DFT results

Compound, Space group, System, Theory, Remark, Result, observed
Hf2TiN3, #164, "+4.5% biaxial strain in the (0001) plane, other dimensions held", PBE, -, mean distance to the closest neighbouring atom 2.278 Å; shortest N–X distance (X in the first shell) 2.262 Å; longest N–neighbour distance in the first coordination sphere 2.342 Å, -
CaCu5-type LaCu5, P6/mmm, -, SevenNet-0 (machine-learned potential), -, average volume per atom 16 Å3/atom, -
MgSc2O4, #227, -, PBE, -, hole effective mass (harmonic mean over directions) 1.154 m₀, -
Ag3Zn3Sn2, #25, -, PET-MAD-S 1.6 (machine-learned potential), doubtful: it relaxed to a cell whose proportions differ from the given one's by over 8%, lowest optical phonon frequency at Γ (imaginary shown as negative) 25.51 1/cm, -
HfZrO4, #88, +1.6% uniaxial strain along [001], PBEsol, doubtful, hole effective mass (harmonic mean over directions) 1.276 m₀, -
Cu, -, -3% biaxial strain in the (110) plane, PBE, -, average volume per atom 12 Å3/atom, "unstrained Cu (Fm-3m): volume = 11.49 Å³/atom (180 K, diffraction)"
ScCuSTe, Pmm2, -, r2SCAN, without LO-TO splitting, maximum zone-center phonon frequency (no LO-TO splitting) 379 1/cm, -
SrAg2, #227, on the lattice of NaAg2, revPBE, -, theoretical E_g 0.0 eV, -
L10 VIr, -, -0.75% biaxial strain in the (001) plane, PBEsol, -, lowest optical phonon frequency at Γ (imaginary shown as negative) 182.2 1/cm, -
Zn6MoWN8, Pm, +1.5% biaxial strain in the (010) plane, r2SCAN, -, hole effective mass (harmonic mean over directions) 1.422 m₀; avg. in-plane stress (+ = tension) 3.992 GPa, -
Ga4PAsSb2, #8, -, optB88-vdW, -, average volume per atom 26 Å3/atom, -
Cd2HgSTe2, #44, -1.6% uniaxial strain along [001], r2SCAN, -, unit-cell parameter a 4.539 Å; lattice parameter b 4.541 Å; length of lattice vector c 18.53 Å; mass per unit volume 6.199 g cm⁻³; mean distance to the closest neighbouring atom 2.711 Å; shortest Te–X distance (X in the first shell) 2.811 Å, -